* monoclinic NiPd3Te8 (C2/m): r2SCAN+rVV10 ρλ along the worst axis 17.0 ×10⁻¹⁶ Ω m²
* tetragonal BeH5Rb3 (I4/mcm): r2SCAN main component Vzz of the EFG tensor at Be -0.047 ×10²¹ V/m², asymmetry parameter of the electric field gradient at Be 0.00, Be quadrupolar coupling constant CQ (absolute value) 0.060 MHz, highest NQR transition frequency for Be 0.030 MHz
* rhombohedral Ba2BiO6Sr (R-3): r2SCAN DOS(EF) (with SOC) 0.58 per eV per atom
* Ba2CaMoO6 (Fm-3m): HSE06 calculated minimum direct band gap 3.51 eV, calculated band gap including spin-orbit coupling 3.46 eV
* Bi4As3S (Pm): r2SCAN+rVV10 ε″ (interband, 3 eV) 13, ε″ (interband, 5 eV) 3.0
* cubic AgAlCuY (F-43m): r2SCAN Y 4d orbital occupancy per atom 2.5, band center ε_4d − EF of occupied Y states -2.34 eV, Cu 3d orbital occupancy per atom 9.7, band center ε_3d − EF of occupied Cu states -2.95 eV, Ag 4d orbital occupancy per atom 9.7, band center ε_4d − EF of occupied Ag states -5.47 eV
* Sc2Co5B4 (Fmmm): r2SCAN Sc 3d projected DOS at the Fermi level (states/eV per Sc atom) 0.63, Co 3d projected DOS at the Fermi level (states/eV per Co atom) 0.39, B 2p projected DOS at the Fermi level (states/eV per B atom) 0.14
* orthorhombic AlGeSrZn2 (Imm2): r2SCAN R at λ = 450 nm 58 %, R at λ = 550 nm 51 %, R at λ = 633 nm 46 %, R at λ = 650 nm 46 %
* AgIn8Ga2 (Immm): r2SCAN Ag 4d orbital occupancy per atom 9.8, band center ε_4d − EF of occupied Ag states -5.02 eV, In 5s orbital occupancy per atom 1.3, band center ε_5s − EF of occupied In states -4.69 eV, In 5p orbital occupancy per atom 1.8, band center ε_5p − EF of occupied In states -3.69 eV
* monoclinic C9H14N2O2 (P2_1): r2SCAN+rVV10 formation energy from the elements -0.28 eV per atom
* orthorhombic AsLa2Pt3 (Fmmm): r2SCAN ε″ (interband, 0.5 eV) 32, ε″ (interband, 0.75 eV) 38, ε″ (interband, 1 eV) 38, ε″ (interband, 1.25 eV) 33, ε″ (interband, 1.5 eV) 25, ε″ (interband, 2 eV) 19
* orthorhombic F4KNaRb (Cmc2_1): HSE06 calculated minimum direct band gap 2.21 eV
* orthorhombic K2Se3Zr (Cmcm): HSE06 calculated minimum direct band gap 1.95 eV, calculated band gap including spin-orbit coupling 1.93 eV
* hexagonal Ge2IrTi6 (P-62m): r2SCAN V/N 16.4 Å^3/atom
* triclinic Br8Cu3Rb2 (P-1): r2SCAN+rVV10 formation energy from the elements -0.89 eV per atom
* A15 AlMo3 (Pm-3n): r2SCAN modulus of rigidity (G) 130 GPa, Young's modulus E 330 GPa, Poisson's ratio ν 0.27, density 8.64 g/cm3, K 236 GPa, universal elastic anisotropy (AU) 0.18 [experiment: density 8.2 g/cm³]
* tetragonal Fe5Se4 (I4/m): r2SCAN ρλ along the worst axis 65.7 ×10⁻¹⁶ Ω m²
* BiCo2BP2O10 (P21/m): r2SCAN+U energy separation to the next valence band of the same spin 0.00 eV
* SrCaSi (P-62m): r2SCAN V/N 30.3 Å^3/atom [experiment: SrCaSi (Pnma): volume 30.63 Å³/atom (diffraction)]
* monoclinic Ca3Cl16Mn5 (Cm): r2SCAN+U+rVV10 Curie point 24 K, magnetic ordering temperature in the mean-field approximation 45 K, ΘCW -28 K, spin wave (SW) bandwidth WSW 6.2 meV, quadratic spin-wave dispersion coefficient 53 meV Å², exchange stiffness coefficient 0.18 pJ/m
* tetragonal LaSiTc (P4/nmm): r2SCAN ħω_p 2.54 eV, root mean square (RMS) electron velocity on the Fermi surface 3.16 ×10⁵ m/s, interconnect figure of merit ρλ 25.9 ×10⁻¹⁶ Ω m², plasma frequency along the direction where it is lowest 2.39 eV, Drude plasma energy (maximum over directions) 2.61 eV, resistivity × MFP along the best axis 25.4 ×10⁻¹⁶ Ω m²
* monoclinic Cl6CsNpRb2 (P2_1/c): r2SCAN+U Rb quadrupolar coupling constant CQ (absolute value) 9.54 MHz, highest NQR transition frequency for Rb 5.07 MHz
* rhombohedral B2BaO6Pu (R-3): r2SCAN+U V/N 14.3 Å^3/atom
* La2ZnIn8 (P4/mmm): r2SCAN ε″ (interband, 0.5 eV) 111, ε″ (interband, 0.75 eV) 67, ε″ (interband, 1 eV) 47, ε″ (interband, 1.25 eV) 38, ε″ (interband, 1.5 eV) 32, ε″ (interband, 2 eV) 20
* Cs2PaI6 (Fm-3m): r2SCAN+rVV10 hull distance 0.0 meV/atom, cohesive energy 3.42 eV per atom, density 4.99 g/cm3, SOC-corrected formation energy -1.502 eV per atom
* orthorhombic NbRu2Ta3 (Cmmm): r2SCAN ρλ along the worst axis 23.7 ×10⁻¹⁶ Ω m²
* tetragonal PSc4Se3 (I4/mmm): r2SCAN ε′(633 nm) -0.34, ε″(633 nm) 2.7
* monoclinic TbAg(C2O4)(SO4)·H2O (C2/m): r2SCAN+rVV10 b-axis hole effective mass 1.9 m_0, mh* (7° from c) 2.7 m_0, m* of holes at 7° from the normal to (100) 13 m_0
* tetragonal Ba2Cl2MgO2 (I4/mmm): r2SCAN energy separation between the two highest valence bands 0.40 eV
* orthorhombic IrPt2Rh2 (Immm): r2SCAN absorption cross section per unit volume of a small sphere in water from 400 to 700 nm 7.4 μm²/μm³, absorption cross section per unit volume of a small sphere in water from 700 to 1350 nm 1.4 μm²/μm³
* orthorhombic LaSn2Zn2 (Cmcm): r2SCAN V/N 23.5 Å^3/atom
* tetragonal Ge2MnPt9 (P4/mmm): r2SCAN + spin-orbit coupling magnetocrystalline anisotropy constant 0.16 MJ/m³, E_MCA 0.18 meV per magnetic atom